r²SCAN predicts that SrCr3Bi4O12 (Im-3) has a net spin moment of 0.17 Bohr magnetons per atom. PBEsol predicts that SiC2 (P-3m1) (-0.5% biaxial strain in the (0001) plane) has a calculated band-gap energy of 0.00 eV. PBE predicts that zinc-blende GaSb (F-43m) (+3% uniaxial strain along [111], other dimensions held) has a lowest optical phonon frequency at Γ (imaginary shown as negative) of 200.0 cm^-1. PBEsol gives TaNbAsP (Imm2) (+0.5% biaxial strain in the (100) plane) (remark: doubtful: the k-mesh, or the interpolation on it, may be too coarse) a density of states within about 0.2 eV of the Fermi energy of 0.147 states/eV per atom. PBEsol predicts that Bi2O2Se (I4/mmm) (-1.6% biaxial strain in the (001) plane) has a unit-cell parameter a of 3.812 Å, a c-axis length of 12.30 Å, a ρ of 9.828 g/cm³, a mean nearest-neighbour distance of 2.489 Å, a shortest Bi–neighbor distance in the first coordination shell of 2.303 Å and a largest Bi–ligand distance in the first coordination shell of 2.303 Å. When unstrained Bi2O2Se (tetragonal layered, I4/mmm) is measured, a = 3.88, c = 12.16 Å. PBEsol predicts that SnGe2S3 (P3m1) (remark: doubtful: the gap is so narrow that the bands may be inverted) has an average electron effective mass of 0.09 m₀. MACE-MPA-0 (machine-learned potential) predicts that ZrSiO4 (Pmn2_1) has a V/N of 10.5 Å3/atom. Experimentally, ZrSiO4 (I41/amd) has a volume of 10.99 Å³/atom (diffraction). rev-vdW-DF2 predicts that MnNbSe4 (P-6m2) has a V/N of 20.8 Å3/atom. AM05 gives CsSrI3 (Pm-3m) (remark: doubtful) a direction-averaged hole mass m_h (harmonic mean) of 1.216 m₀. SevenNet-l3i5 (machine-learned potential) predicts that Pt2Cu2Al (I4/mmm) (remark: doubtful: it relaxed to a cell whose proportions differ from the given one's by over 8%) has a lowest optical phonon frequency at Γ (imaginary shown as negative) of 67.33 cm^-1. HSE06 gives a two-dimensional (2D) nanosheet of SnS2 a calculated band-gap energy of 2.40 eV. r²SCAN gives Ba2NbSnO6 (P4/mmm) a V/N of 14.3 Å3/atom. SevenNet-l3i5 (machine-learned potential) predicts that Sr2HfNbO6 (P4/mmm) has an elastic modulus C44 of 50.74 GPa, a Poisson's ratio ν_H in the Hill approximation of 0.308, a longitudinal wave velocity of the polycrystalline aggregate of 6.382 km s⁻¹, a polycrystalline shear wave velocity of 3.362 km s⁻¹ and a θ_D from elastic constants of 464.5 K. MACE-MPA-0 (machine-learned potential) gives rock-salt LaN (Fm-3m) (+3% biaxial strain in the (001) plane) a ΔE vs. the undeformed cell of 18.32 meV/atom and an average in-plane stress (tensile positive) of 4.913 GPa. PBEsol predicts that GeSiO4 (P2_1) (+2.25% shear strain between [001] and [010]) has an average electron effective mass of 0.67 m₀. PET-MAD-S 1.6 (machine-learned potential) predicts that VAlN (P4/nmm) has a lowest optical phonon frequency at Γ (imaginary shown as negative) of 95.05 cm^-1.